First-principles data

UHf2O6 (C2/m) / DFT-PBEsol / volume: 13.8 Å³/atom
Au3TeF8 (C222) / DFT-PBEsol / volume: 18.7 Å³/atom
inverse Heusler Fe2CoSi (F-43m) / GAM / volume: 10.9 Å³/atom
Ti2NbTe4 (C2/m) / SevenNet-l3i5 (machine-learned potential) / volume: 24.6 Å³/atom
Mg3Sn2ZnO6 (P4mm), at 6 GPa / HSE06+D3 / volume: 13.6 Å³/atom
Ge6SiC (P3m1), -2.4% biaxial strain in the (0001) plane / PET-OMat-S (machine-learned potential) / volume: 19.6 Å³/atom
Ga5As2Bi3 (I-4m2) / DFT-PBEsol / volume: 27.9 Å³/atom
Sc4GeTe3 (Pm-3m) / LAK / volume: 25.3 Å³/atom
V8CrRe (C2/m) / MACE-MPA-0 (machine-learned potential) / volume: 13.4 Å³/atom
Ta3Ni (Pm-3n) / OFR2 / volume: 16.1 Å³/atom
palladium diselenide (Pa-3), at 2 GPa / DFT-PBEsol / volume: 19.0 Å³/atom [experimental value: PdSe2 (Pbca) at ambient pressure: volume 21.20 Å³/atom (diffraction)]
gallium(III) selenide (R-3) / DFT (r2SCAN) / volume: 22.1 Å³/atom [experimental value: Ga2Se3 (Cc): volume 24.56 Å³/atom (diffraction)]